DFT results

formula & space group & system & method & remark & result & observed \\
\hline
Bi$_8$SeS$_5$Te$_6$ & Pm & - & LDA & doubtful: it includes the strain energy of another functional's geometry & energy of formation -0.32 eV per atom & - \\
Sr3Fe2SnS9 & P-3m1 & - & GGA-PBEsol & - & net moment 0.36 μB per atom & - \\
InGa4P3Sb2 & Imm2 & - & SevenNet-0 (machine-learned potential) & - & volume 25.0 Å³ per atom & - \\
Cs$_2$Li$_4$MoO$_6$ & P$\bar{3}$m1 & - & GGA-PBEsol & - & energy of formation -1.86 eV per atom & - \\
Si$_2$ZrGeO$_8$ & I$\bar{4}$2m & - & GGA-PBEsol & - & mean electron mass 0.36 electron masses & - \\
Heusler TiFe$_2$Ga & - & - & AM05 & - & net moment 0.23 μB per atom & - \\
manganese(II) nitride (Mn$_3$N$_2$) & I4/mmm & - & GGA-PBEsol & - & density of states within about 0.2 eV of the Fermi level 0.708 states/eV per atom; spin polarisation near the Fermi level -32.50 %; largest spin moment on one atom 2.719 μB & ordered moment 3.4 μB (for Mn, 11 K, neutron powder diffraction) \\
SrPt4Sn & F-43m & - & GGA-PBEsol & - & volume 18.6 Å³ per atom & - \\
Cu$_2$ZnGeTe$_4$ & Ama2 & - & HSE & - & calculated smallest direct gap 0.353 eV & - \\
CuCoGe & P-62m & - & GGA-PBEsol & - & bulk modulus 167 GPa & - \\
RuNiCu & Imm2 & at 5 GPa & GGA-PBEsol & - & volume 11.6 Å³ per atom & - \\
Ti$_3$Mn$_5$Co$_3$Zn & P3m1 & - & SevenNet-l3i5 (machine-learned potential) & - & shear modulus (Hill average) 59.80 GPa; Young's modulus (Hill average) 161.4 GPa; elastic constant C11 276.9 GPa; elastic constant C12 134.3 GPa; elastic constant C13 125.6 GPa; elastic constant C33 282.5 GPa & - \\